Simulation summary

In experiments on CoAl (Pm-3m), the formation enthalpy is -26.4 kcal/mol (298 K). Calculations on CoAl (Imma, no. 74) with optB88-vdW (remark: doubtful: it includes the strain energy of another functional's geometry) yield a formation enthalpy of -0.30 eV/atom.
With PET-OMat-S (machine-learned potential), we obtain for TiTaCoAl (Pmmm) a formation enthalpy of -0.23 eV/atom.
In experiments on SiC (cubic, beta, F-43m), the formation enthalpy is -65.3 kJ/mol (298.15 K). With PBE+D3(BJ), we obtain for rock-salt SiC (remark: doubtful: it includes the strain energy of another functional's geometry) a formation enthalpy of 0.40 eV/atom.
Calculations on MnNiF4 (Cmmm, no. 65) with DFT-PBE yield a formation enthalpy of -2.06 eV/atom.
Calculations on TiSnS4 (P2/m, no. 10) with rVV10 yield a formation enthalpy of -0.90 eV/atom.
Calculations on Bi2CrIrO6 (P4mm, no. 99) with DFT-PBEsol yield a formation enthalpy of -1.14 eV/atom.
Experimentally, FeSi (P213) has a formation enthalpy of -80.39 kJ/mol, or -0.4166 eV/atom (298 K, calorimetry by Körber and Oelsen). Calculations on B2 FeSi with DFT-r2SCAN yield a formation enthalpy of -0.28 eV/atom.
With DFT-PBEsol, we obtain for TiVGe4 (F222, no. 22) a formation enthalpy of -0.39 eV/atom.